crystal	symmetry	system	observed	functional	remark	result
MoNiP	Pnma, No. 62	Cr_Mo center, on 1 of 8 sublattice sites	-	DFT (PBEsol)	-	density of states within about 0.4 eV of the Fermi level 0.745 states/eV per atom; spin polarisation near the Fermi level 3.73 %; net spin moment of the cell 2.781 μB; largest spin moment on one atom 2.138 μB
Co3Sn2	R-3m, No. 166	neutral V_Sn center (6-fold site), simulation box of 30 atoms	-	DFT (PBEsol)	-	density of states within about 0.4 eV of the Fermi level 1.289 states/eV per atom; spin polarisation near the Fermi level -45.58 %; net spin moment of the cell 12.19 μB; largest spin moment on one atom 1.210 μB
L10 NiPt	-	-	Ni0.5Pt0.5 (alloy, Fm-3m): ordered moment 0.28 μB (for Ni, magnetic diffuse neutron scattering)	HISS	-	density of states within about 0.4 eV of the Fermi level 0.295 states/eV per atom; spin polarisation near the Fermi level -35.55 %; largest spin moment on one atom 1.348 μB
FeGeNbScSi	Cm, No. 8	-	-	DFT-LDA	-	density of states within about 0.4 eV of the Fermi level 0.759 states/eV per atom
CoFeRh2	I-4m2, No. 119	neutral V_Rh center (site 2 of 2), simulation box of 32 atoms	-	HSE12s	-	density of states within about 0.4 eV of the Fermi level 0.479 states/eV per atom; spin polarisation near the Fermi level -46.95 %; net spin moment of the cell 56.37 μB; largest spin moment on one atom 3.667 μB
CNNb2	Cmc21, No. 36	B_N center, on 1 of 8 sublattice sites	-	DFT-LDA	-	density of states within about 0.4 eV of the Fermi level 0.609 states/eV per atom
fluorite-type Al2Au	-	Cu_Al center, on 1 of 32 sublattice sites	-	DFT-LDA	doubtful	density of states within about 0.4 eV of the Fermi level 0.348 states/eV per atom
Ni3Si	Pm-3m, No. 221	Ti_Si center, on 1 of 8 sublattice sites	-	DFT (PBEsol)	-	density of states within about 0.4 eV of the Fermi level 0.629 states/eV per atom
La5OSn3	Fmmm, No. 69	Cl_O center, on 1 of 4 sublattice sites	-	DFT-LDA	-	density of states within about 0.4 eV of the Fermi level 0.833 states/eV per atom
Y8Ge3Se5	R-3m	-	-	BEEF-vdW	-	density of states within about 0.4 eV of the Fermi level 0.265 states/eV per atom
AgAu5Sb	P4/mmm, No. 123	Si_Sb center, on 1 of 4 sublattice sites	-	r2SCAN+SOC	doubtful	density of states within about 0.4 eV of the Fermi level 0.334 states/eV per atom
Ba5La3S8	R-3m, No. 166	-	-	BLYP	-	density of states within about 0.4 eV of the Fermi level 0.364 states/eV per atom